Simulation summary

With vdW-DF3-opt2, we obtain for K1 O1 Tl1 (space group C2/m) a cell volume per atom of 23.1 A^3/atom. Experiment gives K1 O1 Tl1 (C2/m) a volume of 23.41 Å³/atom (diffraction).

With r2SCAN, we obtain for In1 Ir2 Mg1 (space group Fm-3m) a cell volume per atom of 15.7 A^3/atom.

With r2SCAN+rVV10, we obtain for Ba1 H2 K5 (space group P-3m1) a cell volume per atom of 47.6 A^3/atom.

With r2SCAN+rVV10, we obtain for ordered K0.5Li0.5BeF3 (space group I4) a cell volume per atom of 13.9 A^3/atom.

With PBEsol, we obtain for Bi2 Sb1 Sr1 (space group P4/mmm) a cell volume per atom of 30.0 A^3/atom.

Calculations on ReRh (space group P-6m2) with r2SCAN yield a cell volume per atom of 14.1 A^3/atom.

Calculations on Be1 Si1 Zr1 (space group P63/mmc) with r2SCAN yield a cell volume per atom of 14.5 A^3/atom.

With r2SCAN, we obtain for NaTe (space group P63/mmc) a cell volume per atom of 32.4 A^3/atom.

With r2SCAN+rVV10, we obtain for Ca3 O4 Pd1 (space group Immm) a cell volume per atom of 13.1 A^3/atom.

Calculations on vacancy-ordered double perovskite Cs2PdI6 with r2SCAN+rVV10 yield a cell volume per atom of 40.0 A^3/atom.

With r2SCAN, we obtain for As1 Ge1 La2 Pd2 (space group P-6m2) a cell volume per atom of 22.8 A^3/atom.

With r2SCAN, we obtain for Br3 Cl1 Cu1 Li3 (space group P3m1) a cell volume per atom of 23.2 A^3/atom.

Calculations on C16 Hg1 K4 (space group P-3m1) with PBEsol yield a cell volume per atom of 18.9 A^3/atom.

With r2SCAN+rVV10, we obtain for F6 Sn1 Zr1 (space group P2/c) a cell volume per atom of 13.4 A^3/atom. When F6 Sn1 Zr1 (P2/c) is measured, the volume is 13.83 Å³/atom (295 K, diffraction).

Calculations on C1 F1 N2 Sc1 (space group Pmmm) with HSE06 yield a cell volume per atom of 14.3 A^3/atom.

With r2SCAN, we obtain for Ba1 La2 O10 Ti3 (space group Cmcm) a cell volume per atom of 13.3 A^3/atom.

Calculations on CsKO (space group F-43m) with r2SCAN+rVV10 yield a cell volume per atom of 25.4 A^3/atom.

With r2SCAN+rVV10, we obtain for MgAl2F8 (space group C222) a cell volume per atom of 13.4 A^3/atom.

Calculations on vanadium trialuminide (space group I4/mmm) with r2SCAN yield a cell volume per atom of 14.5 A^3/atom.

Calculations on YPtAs (space group P63/mmc) with r2SCAN yield a cell volume per atom of 20.2 A^3/atom.

With r2SCAN+rVV10, we obtain for Cs2 Ge2 S5 (space group C2/c) a cell volume per atom of 31.1 A^3/atom. Measurements on it find a volume of 31.46 Å³/atom (294 K, diffraction).

With r2SCAN, we obtain for Rb4K6Tl5Cl15 (space group C2/m) a cell volume per atom of 28.3 A^3/atom.

Calculations on Li2ZnSi (space group P63/mmc) with r2SCAN yield a cell volume per atom of 15.6 A^3/atom. As measured, Li2ZnSi (P-3m1) has a volume of 16.06 Å³/atom (diffraction).

With r2SCAN, we obtain for Na3 Se4 Ta1 (space group I-43m) a cell volume per atom of 26.0 A^3/atom.

Calculations on PrPdCdZn3 (space group R3m) with r2SCAN yield a cell volume per atom of 18.2 A^3/atom.

With r2SCAN, we obtain for Bi2 La1 O7 Ta1 (space group Imma) a cell volume per atom of 15.0 A^3/atom.

Calculations on Ge2 Pb1 Sn1 Te4 (space group R3m) with r2SCAN+rVV10 yield a cell volume per atom of 30.1 A^3/atom.

With r2SCAN+D3, we obtain for NbAs2S2 (space group P3m1) a cell volume per atom of 20.5 A^3/atom.

Calculations on antimony phosphate (space group P21/m) with rev-vdW-DF2 yield a cell volume per atom of 13.7 A^3/atom.

With optB86b-vdW, we obtain for Sc1 Se4 Y1 (space group P4mm) a cell volume per atom of 21.4 A^3/atom.

Calculations on Li5NCl2 (space group I-4m2) with r2SCAN+D4 yield a cell volume per atom of 13.8 A^3/atom.

Calculations on Li1 N4 Ti3 (space group R-3m) with r2SCAN yield a cell volume per atom of 9.6 A^3/atom.